Simulation summary

Ta<sub>6</sub>AlGa (space group P-4m2, No. 115) | MS-PBEl | theoretical E<sub>g</sub> 0.00 eV
Hf<sub>2</sub>SnS<sub>2</sub>Se<sub>4</sub> (space group P3m1, No. 156), at 2 GPa | LDA (remark: doubtful: the gap is so narrow that the bands may be crossed or inverted) | theoretical E<sub>g</sub> 0.13 eV
IrNiCu<sub>2</sub> (space group C2/m, No. 12), +2% biaxial strain in the (100) plane, other dimensions held | r²SCAN+rVV10 | theoretical E<sub>g</sub> 0.00 eV
In<sub>4</sub>Al<sub>2</sub>N<sub>3</sub>As<sub>3</sub> (space group P3m1, No. 156), at 6 GPa | r²SCAN | theoretical E<sub>g</sub> 0.00 eV
MnFeAu<sub>4</sub>Zn<sub>2</sub> (space group P4/mmm, No. 123) | mBEEF | theoretical E<sub>g</sub> 0.00 eV
Mg<sub>6</sub>Cd<sub>2</sub>Zn<sub>4</sub>Te<sub>3</sub>S<sub>9</sub> (space group Pm, No. 6) | HSE | theoretical E<sub>g</sub> 1.44 eV
tetragonal InTe (space group I4/mcm) | HISS | theoretical E<sub>g</sub> 0.46 eV [measured: band gap 0.22 eV (polycrystal, optical absorption)]
ScHfGa<sub>4</sub> (space group F-43m, No. 216) | HISS+SOC | theoretical E<sub>g</sub> 0.00 eV
Zr<sub>4</sub>S<sub>5</sub>Se<sub>2</sub>Te (space group P3m1, No. 156), at 8 GPa | HSE06+D3(BJ) | theoretical E<sub>g</sub> 0.00 eV
In<sub>2</sub>SnN (space group P6<sub>3</sub>/mmc, No. 194) | LDA | theoretical E<sub>g</sub> 0.00 eV
Y<sub>2</sub>ZnIn (space group Amm2, No. 38) | HSE | theoretical E<sub>g</sub> 0.00 eV
CdMg<sub>7</sub>S<sub>6</sub>Se<sub>2</sub> (space group P3m1, No. 156) | HSE | theoretical E<sub>g</sub> 3.40 eV
MgPd<sub>5</sub>Hg<sub>2</sub> (space group I4/mmm, No. 139) | r²SCAN | theoretical E<sub>g</sub> 0.00 eV
FeSi2 (space group Fm-3m), +1.5% biaxial strain in the (111) plane, other dimensions held | WC | theoretical E<sub>g</sub> 0.00 eV [measured: unstrained FeSi2 (β, Cmce): band gap 0.86 eV (quasidirect)]
NbRh (space group Pmma) | TPSS | theoretical E<sub>g</sub> 0.00 eV [measured: band gap 0 eV (B19, a metal, no gap)]
Fe<sub>2</sub>Co<sub>7</sub>Pt<sub>3</sub> (space group Cm, No. 8), -1% biaxial strain in the (001) plane | HSE | theoretical E<sub>g</sub> 0.00 eV